First-principles data

According to GFN1-xTB (tight binding), Ge8Si7C (Cm) (at 2 gigapascals) has a volume of 20.9 Å³ per atom. At the MACE-MPA-0 (machine-learned potential) level, CrGeO3 (R-3) (remark: doubtful: it relaxed to a cell whose proportions differ from the given one's by over 8%) shows a volume of 14.9 Å³ per atom. At the SevenNet-0 (machine-learned potential) level, Fe2GaN3 (Imm2) ((100) in-plane biaxial strain of -1.2%) shows a volume of 10.3 Å³ per atom. At the PET-OMat-S (machine-learned potential) level, MoAg (Pm-3m) shows a volume of 16.6 Å³ per atom. According to PBEsol, AgNiSbCl (R3m) has a volume of 19.4 Å³ per atom. According to MACE-MPA-0 (machine-learned potential), CrCoNi2B4 (Pm) ((001) in-plane biaxial strain of +1.5%) has a volume of 8.1 Å³ per atom. At the PBE level, SnSi5C4Ge2 (P3m1) shows a volume of 14.6 Å³ per atom. According to MACE-MPA-0 (machine-learned potential), CoNi3Si8 (C2/m) has a volume of 13.3 Å³ per atom. At the PBEsol+D3(BJ) level, MgCu2-type SrAl2 (Fd-3m) shows a volume of 21.9 Å³ per atom. Experiment gives In (I4/mmm) at ambient pressure a volume of 26.02 Å³/atom (diffraction). According to r2SCAN, In (I4/mmm) (at 2 gigapascals) has a volume of 25.2 Å³ per atom. At the r2SCAN level, SnCdSe2 (P4/mmm) (-2.4% uniaxial strain parallel to [001]) shows a volume of 24.6 Å³ per atom. At the PBEsol level, TaP (Fm-3m) shows a volume of 15.8 Å³ per atom. In experiments on Pd (Fm-3m), the volume is 14.71 Å³/atom (diffraction). At the MEAM (force field) level, face-centered cubic Pd shows a volume of 14.7 Å³ per atom. In the lab, BiF3 (Fm-3m) shows a volume of 12.09 Å³/atom (295 K, diffraction). According to PET-OMAD-S (machine-learned potential), BiF3 (Pm-3m) has a volume of 23.1 Å³ per atom. According to PBE+D3(BJ), SnMoS2Se2 (R3m) has a volume of 20.8 Å³ per atom. According to r2SCAN, TiSiO4 (P-6m2) has a volume of 20.4 Å³ per atom. In experiments on P (Cmce), the volume is 19.03 Å³/atom (293 K, diffraction). According to PBE+D3(BJ), P (Cmce) has a volume of 17.6 Å³ per atom. At the Stillinger-Weber (force field) level, Cd6S5Se (P3m1) ((10-10) in-plane biaxial strain of +1.6%) shows a volume of 25.9 Å³ per atom. At the PBE level, Lu5Co2In4 (Pbam) shows a volume of 22.1 Å³ per atom. In the lab, ZrTiSe4 (P2/m) shows a volume of 23.13 Å³/atom (diffraction). At the LDA level, ZrTiSe4 (P-4m2) shows a volume of 21.9 Å³ per atom. When unstrained MoSi2 (I4/mmm) is measured, the volume is 13.42 Å³/atom (diffraction). At the PBEsol level, tetragonal MoSi2 (-0.8% uniaxial strain parallel to [110]) shows a volume of 13.2 Å³ per atom. According to SevenNet-0 (machine-learned potential), SrCaVO4 (I4mm) (-0.8% uniaxial strain parallel to [001]) has a volume of 13.0 Å³ per atom. In experiments on unstrained NaMnPO4 (Pnma), the volume is 11.46 Å³/atom (diffraction). At the PBEsol level, maricite-type NaMnPO4 ((100) in-plane biaxial strain of -1.5%) (remark: not the ground state) shows a volume of 11.6 Å³ per atom. At the SevenNet-l3i5 (machine-learned potential) level, CuSnZn2O4 (C2/m) shows a volume of 13.4 Å³ per atom.